Simulation summary

PBEsol gives AlCd [P$\bar{3}$m1] (2/2 SL) a density of electronic states g(E) within roughly 0.4 eV on either side of the Fermi level of 0.347 states/eV per atom. HSE06 gives RuAsP [Pmn2$_1$] ((001) biaxial strain, ε = +3%) a calculated electronic band gap of 0.84 eV. In experiments on unstrained RuAsP (phase not stated), the optical gap is 0.8 eV (298 K, approximate, sintered powder, diffuse reflectance). r2SCAN gives LiGeNO [Pmmn] an ε$_s$ of 21.0. PBEsol gives stishovite (SiO$_2$) [P4$_2$/mnm] an ε$_s$ of 10.9. Experiment gives SiO2 (phase not stated) a static permittivity of 3.9. PET-OMat-S (machine-learned potential) predicts that LaGeN$_2$F [Cmcm] (-0.8% axial strain in the [100] direction) has a frequency of the lowest Γ-point optical mode (negative values denote imaginary frequencies) of 64.04 1/cm. HSE06 predicts that α-Ti [P63/mmc] (+3% shear strain between [11-20] and [1-100]) has a density of electronic states g(E) within roughly 0.2 eV on either side of the Fermi level of 0.581 states/eV per atom, a Fermi-surface average of v$_F$ of 4.115 10⁵ m/s, an energy difference ΔE with respect to the unstrained lattice of 2.504 meV per atom and a σ$_{shear}$ of 1.733 GPa. HISS+SOC gives Na3Sc2AlSb3H3 [R3] a calculated electronic band gap of 1.29 eV. HSE06 gives CaLaLiS3 [C2/m] a calculated minimum direct band gap of 2.788 eV. HSE06 predicts that Ge4SeTe3 [Cmmm] has a calculated minimum direct band gap of 0.340 eV. GW (G0W0@HSE06) gives LiInTe$_2$ [P$\bar{3}$m1] a calculated electronic band gap of 0.96 eV. In experiments on LiInTe2 (tetragonal, I-42d), the band gap is 1.5 eV (direct). rSCAN gives IrAsTe [Pmn2$_1$] a calculated minimum direct band gap of 1.452 eV. r2SCAN predicts that powellite (CaMoO$_4$) ((110) biaxial strain, ε = +2%) has a frequency of the lowest Γ-point optical mode (negative values denote imaginary frequencies) of 109.1 1/cm, an ε$_∞$ (isotropic average) of 3.675 and a static refractive index n(0) averaged over directions of 1.917. In the lab, unstrained CaMoO4 (powellite, tetragonal, I41/a) shows a refractive index of 1.974 (at 589 nm). PET-OMat-S+D3(BJ) (machine-learned potential) predicts that In3Ga3Sb2P4 [Cm] has a cell volume per atom of 25.4 Å³ per atom. r2SCAN predicts that In$_5$Ge [Cmmm] has a density of electronic states g(E) within roughly 0.2 eV on either side of the Fermi level of 0.453 states/eV per atom, an unscreened plasma energy averaged over polarisation directions of 8.275 eV and a product of resistivity and electron mean free path, averaged over directions of 9.116 10⁻¹⁶ Ω m². LDA gives Zr$_2$ReRh [P4/mmm] a density of electronic states g(E) within roughly 0.2 eV on either side of the Fermi level of 0.303 states/eV per atom. PBEsol gives Ba$_2$V$_3$O$_9$ [P2$_1$] ((001) biaxial strain, ε = -1%) a frequency of the lowest Γ-point optical mode (negative values denote imaginary frequencies) of 49.76 1/cm. SevenNet-l3i5 (machine-learned potential) predicts that K4Na2AsBi [P-6m2] has a ΔH$_f$ of -0.40 eV/atom. PBEsol gives Ta$_3$C$_2$Si [P6$_3$/mmc] a cell volume per atom of 12.6 Å³ per atom. r2SCAN+D3(BJ) predicts that O [P4$_2$/mnm] (under 4.5 GPa) (remark: doubtful: two programs disagree under rVV10) has a cell volume per atom of 12.8 Å³ per atom. r2SCAN gives Cs$_2$ZnCl$_4$ [I4/mmm] a ΔH$_f$ of -1.91 eV/atom. Experimentally, Cs2ZnCl4 (Pnma) has a formation enthalpy of -1340.5 kJ/mol (298.2 K, solution calorimetry). r2SCAN+rVV10 gives Li$_2$ScMnSe$_4$ [P2/m] (remark: doubtful: it includes the strain energy of another functional's geometry) a ΔH$_f$ of -1.42 eV/atom. MACE-MPA-0 (machine-learned potential) predicts that Cu$_3$Ni$_4$Ge$_2$ [P$\bar{3}$m1] has a frequency of the lowest Γ-point optical mode (negative values denote imaginary frequencies) of 77.88 1/cm. PBEsol gives SnHf$_2$SiO$_8$ [C2/m] a cell volume per atom of 11.1 Å³ per atom. r2SCAN predicts that TiNbCu$_2$ [P4/mmm] (in the TiNbZn$_2$ lattice) has a basal-plane ρλ of 5.430 10⁻¹⁶ Ω m². PBEsol gives BaAl$_2$Te$_4$ [Cccm] (remark: without LO-TO splitting) an ω$_{max}$(Γ) of 352 1/cm. SCAN0 predicts that Ge$_2$N$_2$O [Imm2] ((001) biaxial strain, ε = -0.8%) has a calculated minimum direct band gap of 5.676 eV. r2SCAN gives MgCdHg$_2$Se$_4$ [I$\bar{4}$2m] a cell volume per atom of 28.5 Å³ per atom. MACE-MPA-0 (machine-learned potential) predicts that Zr$_2$Pt$_2$GaAl [P$\bar{6}$m2] has a stiffness matrix element C44 of 42.98 GPa, a Poisson's ratio (Hill) of 0.339, a polycrystalline P-wave velocity of 4.356 km s⁻¹, a polycrystalline shear wave velocity of 2.150 km s⁻¹ and a Debye temperature from elastic constants of 276.4 K. GAM predicts that SrCaPbSnO6 [Pc] has a cell volume per atom of 14.3 Å³ per atom. HSE06 predicts that TiPd$_2$ [I4/mmm] (-3% strain along the [001] axis, no transverse cell relaxation) (remark: without LO-TO splitting) has an ω$_{max}$(Γ) of 232 1/cm. LDA predicts that TaS2 [Cm] has a cell volume per atom of 18.3 Å³ per atom. In the lab, TaS2 (Fmm2) shows a volume of 35.06 Å³/atom (diffraction). HSE06+D3(BJ) predicts that WMoS$_4$ [P$\bar{6}$m2] (-2% axial strain in the [11$\bar{2}$0] direction) has a calculated electronic band gap of 1.50 eV. Experimentally, unstrained WMoS4 (alloy, P63/mmc) has a band gap of 1.4 eV (photoluminescence at ambient conditions).